Simulation summary

Task: estimate the HSE06+D3(BJ) result for NiSe<sub>2</sub> in R-3m, rhombohedral.
Answer: calculated energy band gap 0.00 eV

Task: estimate the HSE06 result for Rb<sub>2</sub>CoF<sub>6</sub> in Fm-3m, cubic (-1.2% uniaxial deformation along [001]).
Answer: calculated energy band gap 2.53 eV

As measured, ZnO2 (Pa-3) has a band gap of 4.6 eV (nanostructure, optical absorption).
Task: estimate the HSE06 result for ZnO<sub>2</sub> in I4<sub>1</sub>/amd, tetragonal.
Answer: calculated energy band gap 0.00 eV

Q: What does WC give for UPb in Pm-3m, cubic?
A: The calculated energy band gap is 0.00 eV.

Task: estimate the HSE06 result for ordered Cs<sub>0.75</sub>Na<sub>0.25</sub>S in Immm, orthorhombic.
Answer: calculated energy band gap 2.37 eV

Task: estimate the HSE06 result for LiZrIrSn in P4/nmm.
Answer: calculated energy band gap 0.00 eV

Q: What does BLYP give for Ti<sub>2</sub>Cu<sub>3</sub>Ni in Cmmm, orthorhombic?
A: The calculated energy band gap is 0.00 eV.

Q: What does HSE06 give for KFeO<sub>6</sub>Cl in P312, trigonal (at a pressure of 5 GPa)?
A: The calculated energy band gap is 3.08 eV.

Q: What does HSE06@PBE give for Na2MgC2O6 in R-3?
A: The calculated energy band gap is 6.66 eV.

Q: What does DD-RSH-CAM give for C<sub>5</sub>H<sub>5</sub>Cl<sub>3</sub>Ti in P2<sub>1</sub>/m, monoclinic (at a pressure of 0.5 GPa)?
A: The calculated energy band gap is 5.54 eV.

Experiment gives SnO2 (P42/mnm) a band gap of 3.54 eV.
Q: What does LDA give for SnO2 in Fd-3m?
A: The calculated energy band gap is 1.93 eV.

Q: What does HSE12s give for HfFePd6 in P4/mmm?
A: The calculated energy band gap is 0.00 eV.

Measurements on unstrained Ag (Fm-3m) find a band gap of 0 eV (a metal, no gap).
Task: estimate the PBEsol+SOC result for 4H-Ag in P6<sub>3</sub>/mmc, hexagonal (+1% uniaxial deformation along [11-20]).
Answer: calculated energy band gap 0.00 eV

Q: What does PBEsol give for ZnBiAlSeTe<sub>3</sub> in P1, triclinic?
A: The calculated energy band gap is 0.51 eV.

Q: What does evGW@r2SCAN give for Mg<sub>3</sub>Nb<sub>6</sub>O<sub>11</sub> in P-3m1, trigonal ((10-10) in-plane biaxial strain of +1.5%, no out-of-plane cell relaxation)?
A: The calculated energy band gap is 1.38 eV.

Q: What does PBEsol give for T′-type La<sub>3</sub>Ni<sub>2</sub>O<sub>6</sub> (at a pressure of 4 GPa)?
A: The calculated energy band gap is 0.00 eV.

Task: estimate the HSE06 result for MgCd2S2Se in I4mm.
Answer: calculated energy band gap 1.02 eV

Task: estimate the HSE06 result for Ta<sub>5</sub>W<sub>2</sub> in C2/m, monoclinic ((001) in-plane biaxial strain of -1.5%, no out-of-plane cell relaxation).
Answer: calculated energy band gap 0.00 eV

Task: estimate the PBEsol+DMFT result for ordered Ta<sub>1.5</sub>Nb<sub>0.5</sub>O<sub>3</sub> in P-1, triclinic.
Answer: calculated energy band gap 0.64 eV

Experiment gives unstrained SiO2 (quartz, P3121) a band gap of 9.0 eV (approximate).
Q: What does DD-RSH-CAM give for α-quartz SiO2 in P3221 (+3.6% shear strain between [11-20] and [0001])?
A: The calculated energy band gap is 10.68 eV.

Q: What does B1WC give for BaScGeF in P4/nmm, tetragonal (lattice parameters set to BaScSiF values)?
A: The calculated energy band gap is 1.54 eV.

Task: estimate the HSE06 result for SnMo2Se4Te2 in P3m1.
Answer: calculated energy band gap 0.00 eV

As measured, unstrained Mo3Si (Pm-3n) has a band gap of 0 eV (a metal, no gap).
Q: What does HSE06 give for A15 Mo<sub>3</sub>Si in Pm-3n, cubic (uniaxial ε_[001] = -4.5%, ε<sub>⊥</sub> = 0)?
A: The calculated energy band gap is 0.00 eV.

Task: estimate the HSE06 result for Mg2RuH6 in Fm-3m.
Answer: calculated energy band gap 4.57 eV

Q: What does HISS give for Ga<sub>4</sub>AlInN<sub>6</sub> in Cmmm, orthorhombic (+1.6% uniaxial deformation along [001])?
A: The calculated energy band gap is 2.09 eV.

Task: estimate the HSE06 result for Ga<sub>2</sub>Al<sub>5</sub>P<sub>4</sub>As<sub>3</sub> in R3m, rhombohedral ((10-10) in-plane biaxial strain of +1.5%, no out-of-plane cell relaxation).
Answer: calculated energy band gap 1.87 eV

Q: What does HSE06 give for DyAgCu<sub>4</sub> in F-43m, cubic ((111) in-plane biaxial strain of +2%, no out-of-plane cell relaxation)?
A: The calculated energy band gap is 0.00 eV.

Task: estimate the LC-ωPBE result for CaS<sub>2</sub>C<sub>2</sub>O<sub>6</sub>F<sub>6</sub> in R-3, rhombohedral.
Answer: calculated energy band gap 14.29 eV

Task: estimate the HSE06 result for Au<sub>3</sub>TaTe<sub>4</sub> in P-42m, tetragonal (biaxial ε<sub>∥</sub> = -1%, (001) plane).
Answer: calculated energy band gap 0.00 eV

Q: What does LDA (VWN) give for TiZr<sub>2</sub>S<sub>5</sub>Se in Cm, monoclinic?
A: The calculated energy band gap is 0.32 eV.

Task: estimate the HSE06 result for Al<sub>2</sub>Se<sub>3</sub>S<sub>2</sub> in Cm, monoclinic.
Answer: calculated energy band gap 2.71 eV

Q: What does HSE06 give for BaAgCuPb<sub>2</sub> in P4/nmm, tetragonal?
A: The calculated energy band gap is 0.00 eV.